Computed values

Mg$_2$HfIn [P4/mmm, No. 123] | MACE-MPA-0 (machine-learned potential) (remark: without LO-TO splitting) | highest Γ-point phonon frequency: 248 cm-1
Ru$_3$PtAl$_4$ [R$\bar{3}$m, No. 166], +1.5% biaxial strain in the (0001) plane | PET-OMat-S (machine-learned potential) | strain-induced change in total energy: 7.155 meV per atom | ⟨σ$_∥$⟩ (tension positive): 5.489 GPa
Zr$_4$Ti$_4$ZnAg$_3$ [I4mm, No. 107] | r2SCAN+SOC | formation enthalpy: -0.07 eV per atom
Fe$_7$Al$_2$ [P$\bar{3}$m1, No. 164], at 10 GPa | PBEsol+SOC | calculated E$_{gap}$: 0.00 eV
Mo$_3$Rh [Pm$\bar{3}$n, No. 223] | r2SCAN | volume per atom: 15.3 A^3/atom
Ba$_2$AgSbO$_6$ [I4/m, No. 87] | r2SCAN | calculated E$_{gap}$: 1.00 eV
Sc$_4$CAs$_2$ [I4/mmm, No. 139], on the lattice of Sc4CSb2 | PBEsol | average DOS within approximately ±0.2 eV of the Fermi level: 0.946 states/eV per atom | G$_{Hill}$: 43.64 GPa | Young's modulus E in the Hill approximation: 101.6 GPa | elastic stiffness coefficient c$_{11}$: 147.8 GPa | elastic stiffness coefficient c$_{12}$: 1.23 GPa | elastic stiffness coefficient c$_{13}$: 15.21 GPa
RnF$_3$ [P2$_1$/c, No. 14] | rVV10 | m$_e$*: 1.32 mₑ
Sb$_2$CrO$_2$S$_3$ [I4/mmm, No. 139], spins alternating (101) planes | HSE06 | average DOS within approximately ±0.4 eV of the Fermi level: 0.295 states/eV per atom | maximum atom-resolved spin moment: 2.875 μ_B
SrPtGe3 [I4mm], -3% biaxial strain in the (001) plane | r2SCAN | out-of-plane strain ε$_⊥$ for the (001) orientation: 3.021 %
Cu$_3$Sb [Pm$\bar{3}$m, No. 221] | PET-OMat-S (machine-learned potential) | K$_0$: 116 GPa
In2AlTeSe2 [Cm], -3% biaxial strain in the (001) plane, other dimensions held | HSE06+D3 | avg. NN distance r$_{NN}$: 2.583 Å | smallest first-neighbour distance of indium: 2.588 Å | maximum distance from In to its first-shell neighbors: 2.780 Å
C$_3$H$_5$N$_5$ [P2$_1$/c, No. 14] | HSE06+D3(BJ) | volume per atom: 9.1 A^3/atom [measured: volume = 9.01 Å³/atom (298 K, diffraction)]
BaPt$_2$P [I4$_1$/amd, No. 141], +3% biaxial strain in the (110) plane | PBEsol | volume per atom: 26.1 A^3/atom
RhIn$_3$ [Pnma, No. 62] | MACE-MPA-0 (machine-learned potential) | formation enthalpy: -0.29 eV per atom
CdPb$_4$Te$_2$Se$_3$ [Cm, No. 8] | HSE06 | calculated E$_{gap}$: 1.10 eV
antiperovskite Co$_4$N, +1.5% biaxial strain in the (001) plane | GAM | average DOS within approximately ±0.2 eV of the Fermi level: 1.335 states/eV per atom | degree of spin polarisation around E$_F$: -87.98 % | maximum atom-resolved spin moment: 2.028 μ_B | strain-induced change in total energy: 5.279 meV per atom | ⟨σ$_∥$⟩ (tension positive): 5.477 GPa [measured: Co4N (Pm-3m): ordered moment = 1.75 μB (film, for Co, 17 K, polarised neutron reflectivity at 0.5 T)]
In3PAs2 [I-4m2] | SevenNet-0+D3(BJ) (machine-learned potential) | formation enthalpy: -0.17 eV per atom
LaCuSO [R3m, No. 160] | PBEsol | calculated lowest direct bandgap: 2.357 eV [measured: LaCuSO (P4/nmm): band gap = 3.1 eV (298 K)]
Ag$_3$Pd$_5$ [C2/m, No. 12], C2/m order with 54% unlike pairs | r2SCAN (remark: doubtful: the average over energy may be far from the value at the Fermi level itself, and can even change the other way) | average DOS within approximately ±0.2 eV of the Fermi level: 0.780 states/eV per atom
V2Cu5Ni [P-4m2] | SevenNet-l3i5 (machine-learned potential) | formation enthalpy: 0.11 eV per atom
La$_2$Cr$_2$CSi$_2$ [I4/mmm, No. 139], at 4 GPa | LDA | volume per atom: 16.3 A^3/atom
Ga$_4$Al$_3$InAs$_6$P$_2$ [Cm, No. 8] | HSE06 | volume per atom: 22.8 A^3/atom
BaCaHgP2 [Cmc21] | PBEsol | m$_e$*: 0.17 mₑ